[MACE-MPA-0 (machine-learned potential)] Sr3CaCuAgSb2 (Pm), 2 + 2 superlattice: bulk modulus K = 31 GPa
[GFN1-xTB (tight binding)] B4SbAsP2 (No. 6), (1+1) SL: cell volume per atom = 13.3 Å³/atom
[ωB97X] AgGa3AsPSe2 (No. 6), (2+2) SL: calculated energy gap = 5.64 eV
[DFT (r2SCAN)] mohite (dicopper tin trisulfide) (remark: doubtful: it includes the strain energy of another functional's geometry): heat of formation = -0.44 eV/atom [experiment: formation enthalpy = -263.8 kJ/mol (powder, measured enthalpy of 2CuS + SnS reaction)]
[PBEsol+DMFT] NbMoB4 (No. 191), (1+1) SL: max. long-lived d moment (PM state) = 0.142 μB, largest instantaneous d-electron local moment = 1.742 μB, quasiparticle mass renormalization = 1.093
[DFT (LDA)] SnHgSe2, two-dimensional crystal: calculated smallest direct gap = 0.346 eV
[hybrid DFT (HSE06)] CdSc2O (No. 166): cell volume per atom = 16.7 Å³/atom
[MGGAC] 2H-copper aluminum dioxide (No. 194): calculated energy gap = 2.29 eV
[DFT (r2SCAN)] Sr2Y2CuAgSeSTe4 (No. 38), (1+1) SL: cell volume per atom = 27.9 Å³/atom
[DFT-PBEsol] LiCoIrSi (No. 216), (1+1) SL: polycrystalline transverse sound velocity = 3.316 km/s, θD^el = 494.4 K
[r²SCAN-L] MoRuCo (No. 194) (remark: doubtful: it includes the strain energy of another functional's geometry): heat of formation = 0.03 eV/atom
[DFT (r2SCAN)] La2Ir3NiAs2P2 (No. 115), (1+1) SL: cell volume per atom = 17.6 Å³/atom